Task: estimate the r²SCANh result for tetragonal Al₈Ga₇ScAg₁₆S₃₂ [I4̄, No. 82].
Answer: mean atomic volume 21.5 Å³/atom

Q: What does r²SCAN give for chalcopyrite BeSiAs₂?
A: The mean atomic volume is 18.9 Å³/atom.

Q: What does r²SCAN-L give for MoSi2-type Al₂Os?
A: The mean atomic volume is 13.8 Å³/atom.

Q: What does HSE give for triclinic ZrSr₄N₄ [P1̄, No. 2]?
A: The mean atomic volume is 19.7 Å³/atom.

Task: estimate the r²SCAN result for orthorhombic AlSc₂Se [Cmcm, No. 63].
Answer: mean atomic volume 20.7 Å³/atom

Q: What does r²SCAN give for orthorhombic AuY₃ [Pnma, No. 62]?
A: The mean atomic volume is 29.1 Å³/atom.

Q: What does r²SCAN give for orthorhombic lanthanum monosilicide [Cmcm, No. 63]?
A: The mean atomic volume is 25.9 Å³/atom.
In the lab, LaSi (Pnma) shows a volume of 25.16 Å³/atom (diffraction).

Task: estimate the rev-vdW-DF2 result for hexagonal CuBa [P6₃/mmc, No. 194].
Answer: mean atomic volume 34.5 Å³/atom

Q: What does r²SCAN+rVV10 give for CdBeSe2 [I-42d]?
A: The mean atomic volume is 21.9 Å³/atom.

Task: estimate the r²SCAN+rVV10 result for orthorhombic GaAgTeSe [I2₁2₁2₁, No. 24].
Answer: mean atomic volume 27.3 Å³/atom

Task: estimate the r²SCAN result for HfIrCu [Cmcm].
Answer: mean atomic volume 15.4 Å³/atom

Q: What does r²SCAN+rVV10 give for hexagonal Tl₃Y₁₀Sb₃ [P6̄2m, No. 189]?
A: The mean atomic volume is 28.2 Å³/atom.

Q: What does GGA-PBEsol give for Ti2PtN [Cmcm]?
A: The mean atomic volume is 12.4 Å³/atom.

Task: estimate the r²SCAN result for triclinic MgSb₄O₈ [P1, No. 1].
Answer: mean atomic volume 16.0 Å³/atom

Task: estimate the r²SCAN result for triclinic In₈IrP₇F₄₈ [P1, No. 1] (spin-paired calculation).
Answer: mean atomic volume 15.5 Å³/atom

Q: What does r²SCAN+rVV10 give for monoclinic HgH₁₀C₆O₂ [P2₁/c, No. 14]?
A: The mean atomic volume is 9.4 Å³/atom.
Experiment gives it a volume of 10.07 Å³/atom (173 K, diffraction).

Task: estimate the r²SCAN+U result for monoclinic V₃NbO₈ [P2/m, No. 10].
Answer: mean atomic volume 10.5 Å³/atom

Q: What does r²SCAN give for tetragonal strontium disilicide?
A: The mean atomic volume is 22.8 Å³/atom.
Experiment gives it a volume of 22.63 Å³/atom (diffraction).

Task: estimate the r²SCAN result for Rh13Pt3 [Amm2].
Answer: mean atomic volume 14.0 Å³/atom

Q: What does r²SCAN give for hexagonal Ti₄SiC₂ [P6₃/mmc, No. 194]?
A: The mean atomic volume is 13.0 Å³/atom.

Task: estimate the PBE0 result for CaZrGeO5 [P-1].
Answer: mean atomic volume 13.3 Å³/atom

Task: estimate the r²SCAN result for trigonal CoPaAs [P3m1, No. 156].
Answer: mean atomic volume 17.7 Å³/atom

Task: estimate the r²SCAN result for triclinic Bi₂La₄O₉ [P1, No. 1].
Answer: mean atomic volume 19.9 Å³/atom

Task: estimate the r²SCAN+rVV10 result for triclinic OsIn₂₀Bi₁₁Se₄₈ [P1, No. 1].
Answer: mean atomic volume 28.2 Å³/atom